First-principles data

Experimentally, Si3N4 (P63/m) has a C11 of 438 GPa (β, gas-pressure sintered polycrystal, single-crystal constants derived from X-ray elastic constants via Kröner model, X-ray diffraction), a C12 of 195 GPa (single crystal, Brillouin scattering), a C13 of 127 GPa (single crystal, Brillouin scattering), a C33 of 600 GPa (β, single crystal, single-crystal grains in sintered ceramic) and a C44 of 124 GPa (β, whiskers). With DFT-r2SCAN, we obtain for β-silicon nitride an elastic modulus c11 of 438 GPa, an elastic modulus c12 of 198 GPa, an elastic modulus c13 of 113 GPa, an elastic modulus c33 of 570 GPa and an elastic modulus c44 of 109 GPa.
With r²SCAN+rVV10, we obtain for LaPrGeCl2 [P3m1] a ΔE(VB1–VB2) of 0.00 eV.
Calculations on Rb2Pt(SeO3)2 [C2/m] with r²SCAN+rVV10 yield a minimum Se–O interatomic distance of 1.66 Å, a minimum Pt–O interatomic distance of 2.01 Å and a minimum Rb–O interatomic distance of 2.76 Å.
Calculations on Rb2PtBr2F4 [I4/mmm] with DFT-r2SCAN yield an energy above the hull (EAH) of 47 meV/atom, an E_coh per atom of 3.43 eV/atom, a ρ of 4.99 g/cm³ and a formation energy with SOC of -1.956 eV/atom.
Calculations on KNaNbF6 [C2/c] with r²SCAN shifted to the HSE06 gap yield a calculated absorption onset relative to the band gap of 0.09 eV, an optical absorption edge at 10 μm⁻¹ (direct transitions only) of 8.30 eV, a direct optical absorption coefficient α at λ = 589 nm of 0.00 per μm and an ideal PCE at 0.5 μm absorber thickness (direct transitions only) of 2.0 %.
Calculations on Au2PdIn [F-43m] with DFT-r2SCAN yield a wavelength of the reflectance dip of 460 nm and a reflectance at the local minimum of the reflection spectrum of 32 %.
With DFT-r2SCAN, we obtain for K2Pt(CN)6 [P-31m] a ΔE(VB1–VB2) of 0.01 eV.
Calculations on Sr3NiIr2O9 [P-3m1] with r²SCAN+U yield a resistivity–mean free path product along the worst axis of 114 ×10⁻¹⁶ Ω m² and a current spin polarisation P of -100 %.
With DFT-r2SCAN, we obtain for YAu2Al [P6_3/mmc] a bulk modulus B of 113 GPa.
With DFT-r2SCAN, we obtain for Li4CrU3S8 [C2/m] a minimum Cr–S interatomic distance of 2.53 Å, a minimum Li–S interatomic distance of 2.59 Å and a minimum U–S interatomic distance of 2.73 Å.
With DFT-r2SCAN, we obtain for Ni12GaSi3 [P4/mmm] a magnetic moment of 0.1 μ_B/atom.
Calculations on BaAgTaSe4 [P21/m] with r²SCAN+rVV10 yield an EFG tensor eigenvalue V_zz for Ag of -7.33 ×10²¹ V/m², an EFG asymmetry parameter η at the Ag site of 0.49, an EFG tensor eigenvalue V_zz for Ba of -6.68 ×10²¹ V/m², an EFG asymmetry parameter η at the Ba site of 0.55, an absolute value of eQV_zz/h at the barium nucleus of 38.1 MHz and a highest nuclear quadrupole resonance frequency of barium of 20.0 MHz.
With DFT-r2SCAN, we obtain for TiTa2Nb [Fm-3m] a volume-normalized absorption cross section of a small nanosphere in water (400–700 nm) of 16 μm²/μm³ and a volume-normalized absorption cross section of a small nanosphere in water (700–1350 nm) of 4.9 μm²/μm³.
Calculations on K2Pa(PO4)2 [P-3] with DFT-r2SCAN yield a mean Bader basin volume V_Bader of K of 20.6 Å3, a mean Bader basin volume V_Bader of Pa of 17.9 Å3, a mean Bader basin volume V_Bader of P of 2.8 Å3 and a mean Bader basin volume V_Bader of O of 17.6 Å3.
With DFT-r2SCAN, we obtain for Pu2RuAg [P4/mmm] a 6d orbital population per Pu atom (occupied states) of 2.3, a mean energy of the filled plutonium 6d states measured from the Fermi level of -2.27 eV, a 5f orbital population per Pu atom (occupied states) of 5.4, a mean energy of the filled plutonium 5f states measured from the Fermi level of -1.03 eV, a 4d orbital population per Ru atom (occupied states) of 7.2 and a mean energy of the filled ruthenium 4d states measured from the Fermi level of -2.30 eV.
With DFT-r2SCAN, we obtain for Fe5Ir [Cmmm] a plasma frequency of 4.77 eV, a root-mean-square Fermi velocity of 4.77 ×10⁵ m/s, a resistivity–mean free path product (ρλ) of 13.0 ×10⁻¹⁶ Ω m², a ħω_p,min of 3.92 eV, a highest plasma frequency ω_p in any direction of 5.14 eV and a resistivity × MFP along the best axis of 11.3 ×10⁻¹⁶ Ω m².
Calculations on Sr2RhN [P4/mmm] with r²SCAN+rVV10 yield an interband imaginary permittivity ε″ at 3 eV of 4.0 and an interband imaginary permittivity ε″ at 5 eV of 2.8.
With DFT-HSE06, we obtain for Ca2MnFeO5 [Pnma] a calculated bandgap energy of 2.8 eV.
With DFT-r2SCAN, we obtain for Ag2Au3 [I4/mmm] a plasma frequency of 8.22 eV, a root-mean-square Fermi velocity of 13.0 ×10⁵ m/s, a resistivity–mean free path product (ρλ) of 9.82 ×10⁻¹⁶ Ω m², a ħω_p,min of 7.50 eV, a highest plasma frequency ω_p in any direction of 8.56 eV and a resistivity × MFP along the best axis of 8.94 ×10⁻¹⁶ Ω m².
With DFT-r2SCAN, we obtain for Ca2ZrS4 [Pbam] a bulk modulus B of 63 GPa.
With r²SCAN shifted to the HSE06 gap, we obtain for CaMn2As2 [P-3m1] a calculated absorption onset relative to the band gap of 1.15 eV, an optical absorption edge at 10 μm⁻¹ (direct transitions only) of 2.45 eV, a direct optical absorption coefficient α at λ = 589 nm of 0.00 per μm and an ideal PCE at 0.5 μm absorber thickness (direct transitions only) of 7.1 %.
Calculations on Cu3B7O13Cl [F-43c] with DFT-r2SCAN yield a ΔE to next VB (same spin) of 0.00 eV.
With DFT-r2SCAN, we obtain for Sc2Bi [I4/mmm] an EFG tensor eigenvalue V_zz for Bi of -2.41 ×10²¹ V/m², an EFG asymmetry parameter η at the Bi site of 0.00, an absolute value of eQV_zz/h at the bismuth nucleus of 24.6 MHz and a highest nuclear quadrupole resonance frequency of bismuth of 4.10 MHz.
Calculations on CoCr2GeO6 [R3] with r²SCAN+U yield a 4p orbital population per Ge atom (occupied states) of 0.9, an occupied Ge 4p band center relative to the valence band maximum of -5.53 eV, a 2p orbital population per O atom (occupied states) of 5.0 and an occupied O 2p band center relative to the valence band maximum of -3.72 eV.